Relaxed structures from a DFT study of interstitial B in Si2CN4 (Aea2)

They can include metastable forms and reference structures, such as a clean host or a free molecule. Learned potentials proposed many of the starting structures, and made any amorphous part.

A periodic cell (BC24N96Si48, charge +2, atomic moments summing to 0.7 μB), relaxed in r2SCAN:
169
Lattice="0 -13.9259 0 0 0 -14.5487 10.9346 -6.963 -7.2743" pbc="T T T"
N 10.729 -8.109 -21.593
N 10.708 -19.657 -21.294
C 10.361 -7.038 -21.122
N 10.127 -17.406 -20.963
B 9.769 -18.837 -20.63
C 8.967 -6.892 -19.909
N 8.757 -19.459 -19.829
Si 7.697 -17.953 -19.427
N 10.887 -15.086 -19.389
Si 8.752 -9.685 -19.426
N 8.511 -7.924 -19.391
Si 10.428 -16.676 -19.315
N 6.185 -17.817 -18.66
N 7.503 -10.571 -18.656
N 10.253 -10.047 -18.655
N 8.883 -16.997 -18.614
Si 7.688 -11.03 -16.992
Si 4.921 -9.818 -16.977
Si 10.417 -9.737 -16.953
Si 6.037 -4.197 -16.954
Si 8.723 -16.67 -16.912
N 8.12 -12.658 -16.862
C 8.227 -13.853 -16.775
C 10.916 -20.847 -16.716
N 5.252 -8.186 -16.723
N 10.816 -8.121 -16.69
C 5.493 -7.007 -16.729
N 5.744 -5.828 -16.678
N 8.343 -15.05 -16.65
N 7.536 -17.696 -16.214
N 10.258 -17.025 -16.211
N 6.164 -10.757 -16.234
N 3.409 -10.204 -16.226
N 8.892 -10.074 -16.221
N 4.8 -3.236 -16.234
Si 4.953 -16.781 -14.555
Si 0.622 -11.227 -14.602
Si 6.013 -11.136 -14.559
Si 3.27 -9.824 -14.557
Si 7.698 -18.072 -14.533
Si 10.42 -16.721 -14.516
Si 8.729 -9.766 -14.53
Si 2.209 -4.192 -14.548
N 5.294 -15.149 -14.307
C 5.471 -13.957 -14.338
N 5.643 -12.763 -14.315
N 2.825 -8.224 -14.269
C 2.669 -7.026 -14.291
C 8.22 -6.958 -14.281
N 8.096 -5.76 -14.285
N 10.816 -15.119 -14.195
N 8.348 -8.155 -14.217
N 2.486 -5.834 -14.25
N 6.175 -17.731 -13.796
N 8.896 -17.08 -13.788
N 2.048 -10.835 -13.795
N 7.519 -10.764 -13.805
N 4.775 -10.181 -13.808
N 10.25 -10.139 -13.801
N 0.702 -3.744 -13.796
N 3.44 -3.243 -13.806
Si 8.74 -16.745 -12.111
Si 2.196 -11.144 -12.087
Si 7.671 -11.124 -12.129
Si 4.936 -9.801 -12.135
Si 10.418 -9.803 -12.124
Si 6.013 -4.168 -12.122
Si 0.524 -4.091 -12.117
Si 3.283 -2.851 -12.137
C 0.013 -6.914 -12.011
N 2.906 -15.145 -11.908
C 2.692 -13.963 -11.885
C 8.207 -13.94 -11.857
N 8.03 -12.749 -11.862
N 5.269 -8.172 -11.871
C 5.462 -6.982 -11.887
N 0.074 -5.721 -11.889
N 8.385 -15.131 -11.783
N 2.452 -12.78 -11.813
N 10.798 -8.19 -11.82
N 5.65 -5.792 -11.841
N 7.526 -17.729 -11.367
N 10.258 -17.128 -11.371
N 6.155 -10.758 -11.378
N 3.421 -10.178 -11.378
N 8.896 -10.159 -11.381
N 2.044 -3.792 -11.376
N 4.79 -3.197 -11.376
N 0.674 -10.728 -11.35
Si 7.681 -18.081 -9.699
Si 10.427 -16.753 -9.715
Si 4.942 -16.748 -9.704
Si 0.516 -11.077 -9.657
Si 5.995 -11.108 -9.703
Si 3.26 -9.783 -9.704
Si 8.741 -9.78 -9.719
Si 2.205 -4.144 -9.695
C 5.486 -13.931 -9.454
N 2.859 -8.162 -9.478
C 2.721 -6.964 -9.48
N 10.902 -15.169 -9.389
N 5.344 -15.13 -9.426
N 0.069 -12.682 -9.426
N 5.636 -12.735 -9.414
N 8.384 -8.148 -9.436
C 8.246 -6.952 -9.441
N 2.577 -5.768 -9.428
N 8.128 -5.75 -9.359
N 6.159 -17.735 -8.956
N 7.516 -10.733 -8.957
N 4.779 -10.13 -8.956
N 10.263 -10.144 -8.96
N 0.685 -3.774 -8.96
N 3.425 -3.171 -8.953
N 8.898 -17.068 -8.949
N 2.048 -10.755 -8.947
Si 8.694 -16.641 -7.32
Si 2.208 -11.115 -7.271
Si 7.652 -11.073 -7.288
Si 4.921 -9.758 -7.281
Si 10.409 -9.805 -7.296
Si 0.525 -4.145 -7.281
Si 5.993 -4.13 -7.28
Si 3.254 -2.819 -7.274
N 2.918 -15.121 -6.987
N 8.748 -15.011 -6.999
C 2.755 -13.927 -7.027
C 8.381 -13.852 -7.028
N 2.599 -12.732 -7.004
N 8.055 -12.7 -6.994
N 5.296 -8.122 -7.031
C 0.012 -6.96 -7.007
C 5.562 -6.948 -7.007
N 0.145 -5.764 -7.03
N 5.864 -5.777 -6.917
N 7.453 -17.487 -6.519
N 0.688 -10.771 -6.529
N 6.151 -10.725 -6.531
N 3.417 -10.131 -6.528
N 8.892 -10.113 -6.537
N 2.041 -3.791 -6.534
N 4.758 -3.219 -6.521
Si 4.954 -16.777 -4.852
Si 0.525 -11.148 -4.86
Si 6.015 -11.101 -4.855
Si 2.216 -4.176 -4.866
Si 3.252 -9.808 -4.847
N 5.417 -15.162 -4.59
C 5.594 -13.962 -4.621
N 0.138 -12.76 -4.577
N 5.801 -12.77 -4.601
C 2.742 -6.996 -4.609
N 2.604 -5.798 -4.614
C 0.002 -0.031 -4.597
N 2.884 -8.192 -4.54
N 2.045 -10.805 -4.106
N 4.76 -10.203 -4.098
N 0.702 -3.821 -4.107
N 3.446 -3.214 -4.104
Si 2.217 -11.183 -2.446
Si 0.539 -4.18 -2.437
Si 3.281 -2.878 -2.426
N 2.905 -15.179 -2.154
C 2.721 -13.992 -2.159
C 0.04 -7 -2.173
N 0.116 -5.797 -2.157
N 2.526 -12.799 -2.089
N 0.674 -10.833 -1.683
N 2.057 -3.847 -1.678

A periodic cell (BC12N48Si24, charge +1), relaxed in r2SCAN with forces of up to 0.11 eV/Å left:
85
Lattice="10.9346 0 0 5.4673 -6.963 -7.2743 5.4673 6.963 -7.2743" pbc="T T T"
C 16.377 0.055 -14.269
N 13.726 -1.228 -11.859
C 13.637 -0.025 -11.854
C 19.198 0.085 -11.88
N 19.091 1.289 -11.882
N 19.31 -1.115 -11.811
N 13.545 1.177 -11.789
Si 8.81 4.329 -9.753
Si 7.66 -4.158 -9.703
Si 13.129 -4.166 -9.682
Si 10.398 -2.796 -9.681
Si 15.854 -2.806 -9.709
Si 11.437 2.832 -9.683
Si 16.896 2.752 -9.743
Si 14.181 4.132 -9.71
N 16.165 -1.153 -9.466
C 16.556 -0.022 -9.485
N 16.981 1.117 -9.451
N 10.738 -1.161 -9.389
C 10.879 0.036 -9.399
N 11.006 1.238 -9.34
N 17.08 -3.743 -8.972
N 14.341 -3.167 -8.963
N 10.242 3.888 -8.955
N 11.615 -3.773 -8.947
N 8.886 -3.203 -8.945
N 12.941 3.223 -8.944
N 7.389 3.495 -8.851
N 15.633 3.572 -8.949
B 7.035 4.933 -8.517
N 6.023 5.568 -7.739
N 5.759 -5.995 -7.282
Si 6.006 -4.282 -7.334
Si 11.461 -4.096 -7.266
Si 8.692 -2.856 -7.271
Si 14.23 -2.79 -7.288
N 8.135 1.182 -7.254
Si 13.169 2.883 -7.271
Si 15.913 4.12 -7.326
C 8.195 -0.027 -7.154
Si 7.676 2.777 -7.208
Si 10.399 4.197 -7.249
N 8.262 -1.22 -7.029
N 14.006 -1.123 -7.017
C 13.795 0.068 -7.034
N 13.605 1.266 -7
N 10.672 5.834 -6.976
N 11.138 -5.726 -6.949
N 7.497 -3.859 -6.525
N 12.961 -3.677 -6.522
N 15.707 -3.326 -6.538
N 10.223 -3.143 -6.525
N 6.138 3.119 -6.498
N 11.645 3.24 -6.528
N 8.883 3.769 -6.511
N 14.387 3.944 -6.542
Si 13.148 -4.078 -4.867
Si 4.977 -2.849 -4.897
Si 10.383 -2.784 -4.853
Si 11.482 2.851 -4.853
Si 7.663 -4.18 -4.842
Si 5.969 2.792 -4.809
Si 8.71 4.128 -4.827
Si 14.213 4.221 -4.832
N 5.411 -1.23 -4.682
N 10.778 -1.171 -4.55
C 5.48 -0.024 -4.639
C 10.944 0.025 -4.616
N 11.113 1.217 -4.616
N 5.559 1.176 -4.544
N 6.139 -3.831 -4.092
N 11.619 -3.769 -4.104
N 8.864 -3.162 -4.114
N 3.419 -3.062 -4.115
N 7.513 3.115 -4.097
N 13.003 3.207 -4.114
N 4.794 3.834 -4.094
N 10.243 3.805 -4.11
N 2.536 1.153 -2.177
N 8.556 -1.185 -2.085
C 8.275 -0.009 -2.132
N 8.013 1.167 -2.115
N 2.511 -1.203 -1.889
C 2.077 0.118 -1.639
C 0.855 -0.001 -0.599

A periodic cell (BC12N48Si24, charge +2, net moment 1 μB), relaxed in HSE06 with forces of up to 0.14 eV/Å left:
85
Lattice="10.9346 0 0 5.4673 -6.963 -7.2743 5.4673 6.963 -7.2743" pbc="T T T"
C 16.473 -0.005 -14.264
C 21.408 -0.093 -13.948
N 19.665 1.404 -12.553
C 19.805 0.066 -12.541
N 19.43 -0.99 -12.083
C 13.652 -0.047 -11.874
N 13.405 1.129 -11.877
N 13.883 -1.221 -11.828
Si 13.118 -4.18 -9.698
Si 7.701 -4.129 -9.728
Si 15.867 -2.866 -9.719
Si 10.4 -2.796 -9.683
Si 16.949 2.742 -9.688
Si 11.452 2.822 -9.666
Si 14.208 4.124 -9.705
Si 8.708 4.168 -9.646
C 16.452 -0.076 -9.468
N 16.32 -1.269 -9.45
N 10.783 -1.179 -9.4
C 10.923 0.012 -9.431
N 16.592 1.114 -9.433
N 11.059 1.202 -9.421
N 17.082 -3.864 -8.96
N 11.599 -3.807 -8.958
N 15.728 3.734 -8.962
N 8.876 -3.153 -8.941
N 14.35 -3.195 -8.948
N 7.521 3.138 -8.941
N 12.978 3.178 -8.949
N 10.243 3.818 -8.941
Si 6.071 -4.249 -7.328
Si 11.438 -4.153 -7.283
Si 8.714 -2.823 -7.261
Si 14.138 -2.746 -7.322
Si 7.678 2.785 -7.259
Si 13.131 2.822 -7.28
Si 15.875 4.088 -7.296
Si 10.403 4.155 -7.257
N 16.24 5.787 -7.086
N 14.18 -1.119 -7.014
C 8.163 -0.033 -6.992
C 13.839 0.041 -7.044
N 8.001 1.154 -6.984
N 13.536 1.192 -7.023
N 10.761 5.786 -6.98
N 11.275 -5.796 -6.94
N 8.312 -1.224 -6.944
N 5.247 -5.743 -6.767
N 7.495 -3.85 -6.525
N 12.898 -3.593 -6.524
N 10.206 -3.234 -6.519
N 6.162 3.191 -6.515
N 11.624 3.169 -6.528
N 8.889 3.765 -6.522
N 14.358 3.798 -6.537
N 15.564 -3.523 -6.409
B 15.219 -4.964 -6.088
Si 13.146 -4.046 -4.888
Si 10.412 -2.867 -4.852
Si 11.481 2.78 -4.859
Si 14.211 4.209 -4.876
Si 7.666 -4.193 -4.826
Si 4.943 -2.786 -4.764
N 5.369 -1.189 -4.822
Si 5.974 2.834 -4.841
Si 8.727 4.105 -4.844
C 5.468 0.011 -4.728
N 10.845 -1.253 -4.582
C 11.039 -0.065 -4.616
N 11.254 1.118 -4.603
N 5.572 1.193 -4.619
N 11.638 -3.909 -4.113
N 6.144 -3.79 -4.081
N 8.899 -3.234 -4.098
N 3.403 -3.12 -4.065
N 7.489 3.158 -4.093
N 12.968 3.299 -4.102
N 10.226 3.687 -4.095
N 4.77 3.84 -4.099
N 8.411 -1.201 -2.191
C 2.73 0.015 -2.19
C 8.224 -0.017 -2.198
N 2.606 1.209 -2.214
N 2.849 -1.175 -2.114
N 8.05 1.17 -2.139

A periodic cell (BC12N48Si24, charge +1), relaxed in HSE06:
85
Lattice="10.9346 0 0 5.4673 -6.963 -7.2743 5.4673 6.963 -7.2743" pbc="T T T"
C 16.467 0.006 -14.262
C 21.209 -0.11 -13.762
C 19.996 0.003 -12.724
N 19.695 1.392 -12.587
N 19.445 -0.965 -12.14
C 13.65 -0.051 -11.855
N 13.881 -1.225 -11.813
N 13.41 1.126 -11.843
Si 13.118 -4.18 -9.697
Si 7.711 -4.116 -9.742
Si 15.882 -2.881 -9.71
Si 10.4 -2.785 -9.688
Si 16.946 2.747 -9.678
Si 11.446 2.83 -9.671
Si 14.216 4.115 -9.7
Si 8.705 4.17 -9.655
N 16.341 -1.275 -9.468
C 16.459 -0.079 -9.465
N 10.808 -1.174 -9.377
C 10.908 0.021 -9.434
N 16.58 1.114 -9.405
N 11.008 1.216 -9.442
N 17.093 -3.889 -8.953
N 11.602 -3.798 -8.957
N 12.978 3.163 -8.952
N 15.735 3.758 -8.953
N 14.356 -3.201 -8.947
N 8.879 -3.143 -8.936
N 7.524 3.137 -8.937
N 10.244 3.834 -8.94
Si 6.07 -4.322 -7.319
Si 11.446 -4.137 -7.28
Si 8.706 -2.829 -7.255
Si 14.155 -2.757 -7.314
Si 7.664 2.796 -7.252
Si 13.122 2.804 -7.278
Si 10.396 4.164 -7.253
Si 15.863 4.165 -7.27
C 13.81 0.018 -7.064
N 14.224 -1.119 -7.034
C 8.148 -0.034 -6.983
N 13.427 1.144 -7.05
N 7.999 1.155 -6.979
N 10.739 5.8 -6.978
N 16.192 5.822 -7.022
N 11.276 -5.786 -6.947
N 8.285 -1.229 -6.931
N 5.238 -5.755 -6.735
N 7.503 -3.876 -6.526
N 12.9 -3.583 -6.519
N 10.207 -3.227 -6.514
N 6.156 3.211 -6.513
N 11.613 3.172 -6.529
N 14.352 3.735 -6.543
N 8.886 3.764 -6.514
N 15.584 -3.497 -6.417
B 15.234 -4.937 -6.088
Si 13.184 -4.127 -4.897
Si 11.496 2.791 -4.855
Si 14.211 4.281 -4.909
Si 7.67 -4.196 -4.823
Si 10.439 -2.879 -4.842
Si 4.945 -2.78 -4.773
N 5.386 -1.181 -4.825
Si 5.959 2.852 -4.843
Si 8.727 4.099 -4.836
C 5.46 0.022 -4.729
N 10.864 -1.256 -4.585
C 11.059 -0.066 -4.615
N 11.272 1.118 -4.602
N 5.539 1.208 -4.614
N 11.66 -3.933 -4.113
N 6.157 -3.768 -4.078
N 8.916 -3.243 -4.097
N 3.409 -3.129 -4.068
N 7.487 3.152 -4.092
N 12.974 3.33 -4.107
N 10.225 3.674 -4.088
N 4.763 3.85 -4.096
N 2.658 1.22 -2.259
N 8.38 -1.211 -2.208
C 2.743 0.023 -2.216
C 8.209 -0.025 -2.203
N 2.837 -1.171 -2.131
N 8.039 1.164 -2.143

A periodic cell (BC12N48Si24, charge -1), relaxed in HSE06 with forces of up to 0.12 eV/Å left:
85
Lattice="10.9346 0 0 5.4673 -6.963 -7.2743 5.4673 6.963 -7.2743" pbc="T T T"
C 16.354 0.064 -14.226
C 19.175 0.068 -11.872
N 19.066 1.264 -11.851
N 13.71 -1.17 -11.82
N 19.274 -1.132 -11.839
C 13.573 0.024 -11.849
N 13.445 1.218 -11.821
Si 15.796 -2.756 -9.658
Si 16.951 2.714 -9.678
Si 13.117 -4.197 -9.626
Si 7.613 -4.127 -9.638
Si 10.396 -2.786 -9.649
Si 11.349 2.897 -9.626
Si 14.183 4.092 -9.634
Si 8.583 4.289 -9.58
C 16.346 -0.02 -9.487
N 16.905 1.039 -9.497
N 10.713 -1.129 -9.398
N 15.789 -1.078 -9.439
C 10.841 0.066 -9.39
N 10.961 1.263 -9.329
N 11.621 -3.737 -8.887
N 17.132 -3.469 -8.899
N 14.341 -3.256 -8.876
N 8.914 -3.248 -8.897
N 7.488 3.148 -8.886
N 12.872 3.256 -8.89
N 15.596 3.432 -8.911
N 10.156 3.936 -8.89
N 5.997 5.258 -7.6
N 5.711 -5.668 -7.264
Si 5.942 -4.038 -7.254
Si 15.969 3.949 -7.302
Si 11.436 -4.087 -7.212
Si 8.701 -2.808 -7.24
Si 14.155 -2.777 -7.231
Si 7.671 2.787 -7.204
Si 13.125 2.89 -7.226
Si 10.354 4.221 -7.199
N 8.339 -1.163 -7.128
N 13.716 -1.139 -7.071
C 8.279 0.026 -7.057
N 11.058 -5.714 -6.951
C 13.611 0.055 -7.049
N 13.497 1.251 -6.992
N 8.242 1.22 -6.945
N 10.716 5.841 -6.887
N 12.939 -3.718 -6.455
N 10.213 -3.131 -6.465
N 11.608 3.259 -6.471
N 8.838 3.831 -6.464
N 14.401 3.843 -6.503
N 7.454 -3.656 -6.44
N 15.649 -3.086 -6.443
N 6.128 2.935 -6.426
Si 7.593 -4.106 -4.801
Si 13.132 -4.076 -4.786
Si 10.361 -2.796 -4.784
Si 4.877 -2.749 -4.769
Si 11.451 2.86 -4.801
Si 8.681 4.174 -4.787
Si 14.211 4.195 -4.817
Si 5.977 2.775 -4.733
C 10.903 0.031 -4.577
N 11.053 1.222 -4.587
N 5.36 -1.155 -4.519
N 10.743 -1.16 -4.527
C 5.433 0.032 -4.404
N 5.561 1.215 -4.257
N 11.589 -3.782 -4.055
N 12.992 3.186 -4.068
N 4.792 3.848 -4.061
N 10.218 3.827 -4.06
N 6.075 -3.758 -4.031
N 8.838 -3.16 -4.047
N 3.337 -3.024 -4.001
N 7.508 3.159 -4.025
C 2.813 0.093 -2.393
C 8.264 -0.046 -2.089
N 7.935 1.11 -2.111
N 8.589 -1.203 -2.035
N 2.079 1.137 -1.905
N 2.379 -1.113 -1.832
C 1.255 -0.883 -0.921
B 1.08 0.668 -0.854

A periodic cell (BC12N48Si24, charge +2, net moment 1 μB), relaxed in DD-RSH-CAM with forces of up to 0.15 eV/Å left:
85
Lattice="10.9346 0 0 5.4673 -6.963 -7.2743 5.4673 6.963 -7.2743" pbc="T T T"
C 16.457 -0.008 -14.293
C 21.416 -0.087 -13.967
N 19.667 1.389 -12.551
C 19.809 0.057 -12.536
N 19.463 -1.004 -12.094
N 13.878 -1.206 -11.861
C 13.654 -0.038 -11.902
N 13.415 1.133 -11.909
Si 13.122 -4.18 -9.69
Si 7.696 -4.131 -9.71
Si 15.864 -2.851 -9.707
Si 10.406 -2.807 -9.678
Si 11.461 2.812 -9.654
Si 16.95 2.757 -9.679
Si 14.209 4.127 -9.692
Si 8.717 4.168 -9.633
N 16.265 -1.239 -9.453
C 16.444 -0.06 -9.483
C 10.929 0.003 -9.46
N 16.632 1.117 -9.468
N 10.751 -1.176 -9.445
N 11.102 1.181 -9.442
N 11.615 -3.79 -8.937
N 17.089 -3.822 -8.936
N 8.892 -3.183 -8.928
N 14.36 -3.217 -8.928
N 7.509 3.173 -8.921
N 12.975 3.195 -8.928
N 15.718 3.723 -8.941
N 10.237 3.78 -8.922
Si 6.067 -4.229 -7.311
Si 11.427 -4.156 -7.272
Si 8.718 -2.82 -7.258
Si 14.124 -2.761 -7.311
Si 13.137 2.816 -7.267
Si 15.878 4.088 -7.279
Si 7.686 2.795 -7.25
Si 10.41 4.148 -7.249
C 13.804 0.026 -7.058
N 16.228 5.791 -7.09
N 11.237 -5.801 -6.971
N 8.343 -1.206 -6.99
N 14.11 -1.135 -7.025
C 8.173 -0.024 -7.029
N 7.993 1.152 -7.022
N 13.528 1.176 -7.047
N 10.763 5.787 -7.016
N 5.243 -5.738 -6.77
N 7.485 -3.816 -6.507
N 12.895 -3.619 -6.512
N 10.202 -3.236 -6.502
N 6.177 3.204 -6.498
N 11.639 3.185 -6.508
N 8.906 3.75 -6.5
N 14.369 3.772 -6.519
N 15.557 -3.533 -6.391
B 15.214 -4.976 -6.083
Si 13.152 -4.041 -4.875
Si 14.216 4.185 -4.867
Si 7.673 -4.185 -4.817
Si 10.413 -2.853 -4.842
Si 4.946 -2.795 -4.752
N 5.337 -1.193 -4.823
Si 5.985 2.824 -4.833
Si 11.48 2.787 -4.846
Si 8.731 4.114 -4.832
C 5.477 -0.003 -4.741
N 10.823 -1.231 -4.606
C 11.02 -0.05 -4.628
N 11.233 1.125 -4.611
N 5.619 1.169 -4.648
N 11.654 -3.867 -4.096
N 6.158 -3.779 -4.062
N 8.909 -3.238 -4.082
N 7.49 3.175 -4.078
N 12.966 3.297 -4.082
N 10.228 3.694 -4.08
N 4.761 3.795 -4.083
N 3.417 -3.143 -4.044
N 2.909 -1.159 -2.152
N 8.421 -1.193 -2.197
C 2.73 0.017 -2.202
C 8.219 -0.019 -2.211
N 2.547 1.196 -2.206
N 8.028 1.159 -2.168

A periodic cell (BC12N48Si24, charge +1), relaxed in DD-RSH-CAM with forces of up to 0.20 eV/Å left:
85
Lattice="10.9346 0 0 5.4673 -6.963 -7.2743 5.4673 6.963 -7.2743" pbc="T T T"
C 16.452 -0.004 -14.295
C 21.207 -0.106 -13.767
C 20.008 -0.001 -12.724
N 19.697 1.382 -12.583
N 19.485 -0.98 -12.15
N 13.898 -1.207 -11.85
C 13.657 -0.042 -11.887
N 13.408 1.127 -11.881
Si 13.123 -4.18 -9.688
Si 7.702 -4.119 -9.724
Si 15.877 -2.865 -9.696
Si 10.402 -2.797 -9.68
Si 11.456 2.821 -9.661
Si 16.951 2.762 -9.671
Si 14.22 4.121 -9.687
Si 8.712 4.168 -9.647
N 16.288 -1.246 -9.468
C 16.449 -0.062 -9.477
C 10.918 0.012 -9.462
N 11.066 1.194 -9.464
N 10.771 -1.171 -9.419
N 16.61 1.119 -9.438
N 11.616 -3.782 -8.938
N 17.096 -3.849 -8.927
N 8.893 -3.176 -8.92
N 14.366 -3.222 -8.925
N 7.516 3.166 -8.918
N 12.974 3.186 -8.936
N 15.731 3.75 -8.935
N 10.235 3.793 -8.923
Si 6.061 -4.3 -7.3
Si 11.439 -4.149 -7.27
Si 8.713 -2.827 -7.25
Si 14.139 -2.768 -7.3
Si 13.13 2.808 -7.27
Si 15.864 4.165 -7.255
Si 7.669 2.799 -7.242
Si 10.404 4.151 -7.247
C 13.778 0.013 -7.077
N 13.432 1.144 -7.069
N 11.249 -5.8 -6.983
N 8.327 -1.213 -6.975
N 14.151 -1.13 -7.044
C 8.158 -0.029 -7.018
N 7.978 1.148 -7.014
N 10.73 5.796 -7.015
N 16.175 5.827 -7.02
N 5.233 -5.75 -6.744
N 7.492 -3.843 -6.508
N 12.894 -3.61 -6.509
N 10.203 -3.24 -6.496
N 6.17 3.229 -6.5
N 11.632 3.188 -6.507
N 8.904 3.744 -6.497
N 14.364 3.719 -6.522
N 15.57 -3.503 -6.397
B 15.229 -4.95 -6.086
Si 13.19 -4.13 -4.887
Si 14.222 4.264 -4.893
Si 7.673 -4.19 -4.813
Si 10.439 -2.87 -4.833
Si 4.943 -2.787 -4.759
N 5.344 -1.179 -4.812
Si 5.975 2.847 -4.839
Si 11.493 2.797 -4.839
Si 8.731 4.109 -4.828
C 5.47 0.015 -4.735
N 10.834 -1.235 -4.607
C 11.039 -0.054 -4.63
N 11.258 1.121 -4.617
N 5.6 1.189 -4.645
N 11.675 -3.899 -4.099
N 6.168 -3.755 -4.061
N 8.925 -3.253 -4.079
N 7.486 3.179 -4.074
N 12.969 3.331 -4.086
N 10.223 3.682 -4.071
N 4.763 3.809 -4.077
N 3.418 -3.153 -4.049
N 2.89 -1.159 -2.161
N 8.399 -1.2 -2.223
C 2.74 0.022 -2.223
C 8.208 -0.024 -2.222
N 2.596 1.207 -2.247
N 8.015 1.154 -2.174

A periodic cell (BC12N48Si24, charge -1), relaxed in DD-RSH-CAM with forces of up to 0.17 eV/Å left:
85
Lattice="10.9346 0 0 5.4673 -6.963 -7.2743 5.4673 6.963 -7.2743" pbc="T T T"
C 16.365 0.052 -14.256
N 13.764 -1.148 -11.856
N 19.299 -1.13 -11.864
C 13.587 0.034 -11.88
C 19.157 0.058 -11.887
N 13.424 1.215 -11.853
N 19.003 1.242 -11.861
Si 15.806 -2.768 -9.651
Si 16.924 2.741 -9.665
Si 13.121 -4.173 -9.617
Si 7.613 -4.129 -9.617
Si 10.395 -2.791 -9.636
Si 11.359 2.887 -9.62
Si 14.166 4.109 -9.632
Si 8.576 4.259 -9.565
N 15.857 -1.096 -9.464
C 16.338 -0.012 -9.505
N 16.818 1.075 -9.512
N 10.693 -1.129 -9.417
C 10.848 0.056 -9.417
N 11 1.242 -9.371
N 11.628 -3.727 -8.869
N 17.128 -3.485 -8.883
N 8.917 -3.251 -8.879
N 14.345 -3.239 -8.861
N 7.464 3.146 -8.867
N 12.869 3.268 -8.873
N 15.581 3.477 -8.901
N 10.145 3.891 -8.874
N 5.989 5.276 -7.619
Si 15.971 3.973 -7.294
N 5.76 -5.663 -7.244
Si 11.446 -4.101 -7.202
Si 5.953 -4.033 -7.232
Si 8.716 -2.807 -7.223
Si 14.162 -2.77 -7.213
Si 7.661 2.785 -7.192
Si 13.121 2.889 -7.215
Si 10.351 4.21 -7.195
N 8.421 -1.153 -7.115
N 13.761 -1.124 -7.065
C 8.287 0.023 -7.058
C 13.615 0.058 -7.055
N 11.113 -5.741 -6.972
N 8.178 1.205 -6.962
N 13.461 1.242 -7.015
N 10.685 5.843 -6.936
N 11.613 3.275 -6.45
N 14.407 3.825 -6.488
N 12.936 -3.702 -6.439
N 7.453 -3.618 -6.422
N 10.212 -3.172 -6.444
N 15.646 -3.099 -6.425
N 6.135 2.979 -6.404
N 8.846 3.804 -6.447
Si 7.594 -4.1 -4.796
Si 13.123 -4.084 -4.776
Si 10.36 -2.8 -4.775
Si 4.87 -2.75 -4.755
Si 11.453 2.848 -4.79
Si 8.687 4.18 -4.778
Si 14.208 4.187 -4.807
Si 5.976 2.782 -4.724
N 10.71 -1.154 -4.566
C 10.9 0.025 -4.603
N 11.081 1.204 -4.609
N 5.295 -1.147 -4.512
C 5.431 0.03 -4.428
N 5.609 1.202 -4.316
N 11.597 -3.758 -4.035
N 6.084 -3.735 -4.016
N 8.845 -3.177 -4.033
N 3.344 -3.064 -3.98
N 7.493 3.201 -4.008
N 12.982 3.197 -4.044
N 4.775 3.822 -4.038
N 10.208 3.792 -4.043
C 2.808 0.081 -2.388
N 8.531 -1.184 -2.086
C 8.247 -0.023 -2.126
N 7.959 1.136 -2.14
N 2.084 1.126 -1.899
N 2.38 -1.126 -1.837
C 1.267 -0.889 -0.931
B 1.108 0.668 -0.842

A periodic cell (BC12N48Si24, charge +1), relaxed in DD-RSH-CAM with forces of up to 0.11 eV/Å left:
85
Lattice="10.9346 0 0 5.4673 -6.963 -7.2743 5.4673 6.963 -7.2743" pbc="T T T"
C 16.391 0.043 -14.312
N 13.805 -1.192 -11.888
N 19.343 -1.117 -11.863
C 13.654 -0.01 -11.887
C 19.179 0.064 -11.902
N 19.016 1.247 -11.891
N 13.504 1.172 -11.845
Si 7.661 -4.162 -9.68
Si 13.139 -4.151 -9.671
Si 10.403 -2.803 -9.668
Si 15.865 -2.805 -9.693
Si 11.444 2.827 -9.675
Si 16.872 2.767 -9.726
Si 14.172 4.146 -9.695
Si 8.796 4.303 -9.727
N 16.172 -1.143 -9.492
C 16.512 -0.012 -9.499
N 16.88 1.133 -9.466
N 10.712 -1.151 -9.437
C 10.892 0.026 -9.442
N 11.062 1.209 -9.399
N 11.638 -3.745 -8.921
N 17.097 -3.718 -8.946
N 8.903 -3.229 -8.924
N 14.364 -3.184 -8.934
N 12.937 3.237 -8.923
N 15.631 3.612 -8.932
N 10.222 3.841 -8.933
N 7.372 3.498 -8.824
B 7.022 4.939 -8.506
N 6.029 5.582 -7.732
N 5.816 -5.982 -7.298
Si 6.022 -4.263 -7.319
Si 11.467 -4.107 -7.252
Si 8.71 -2.847 -7.263
Si 14.229 -2.798 -7.265
Si 13.17 2.869 -7.26
Si 15.922 4.129 -7.309
C 8.203 -0.015 -7.161
N 8.075 1.178 -7.237
Si 7.68 2.785 -7.186
Si 10.409 4.19 -7.241
N 8.335 -1.189 -7.072
C 13.773 0.053 -7.054
N 11.164 -5.754 -7.001
N 13.991 -1.123 -7.041
N 13.569 1.234 -7.032
N 10.676 5.837 -7.031
N 7.495 -3.807 -6.504
N 12.96 -3.683 -6.496
N 15.708 -3.326 -6.515
N 10.222 -3.177 -6.5
N 6.158 3.156 -6.475
N 11.658 3.252 -6.504
N 8.901 3.756 -6.488
N 14.405 3.899 -6.524
Si 4.971 -2.843 -4.876
Si 7.668 -4.163 -4.832
Si 13.146 -4.095 -4.845
Si 10.39 -2.785 -4.84
Si 5.979 2.8 -4.797
Si 11.483 2.843 -4.839
Si 8.722 4.142 -4.813
Si 14.213 4.203 -4.822
N 5.326 -1.204 -4.67
N 10.749 -1.155 -4.599
C 5.474 -0.019 -4.648
C 10.942 0.024 -4.647
N 5.63 1.161 -4.589
N 11.133 1.199 -4.647
N 6.159 -3.786 -4.07
N 11.633 -3.741 -4.075
N 8.886 -3.184 -4.088
N 3.432 -3.112 -4.079
N 7.504 3.169 -4.073
N 12.994 3.213 -4.086
N 4.777 3.793 -4.069
N 10.239 3.779 -4.084
C 8.25 0.002 -2.17
N 2.502 1.137 -2.17
N 8 1.166 -2.165
N 8.511 -1.166 -2.132
N 2.492 -1.22 -1.886
C 2.071 0.103 -1.643
C 0.871 0.003 -0.599
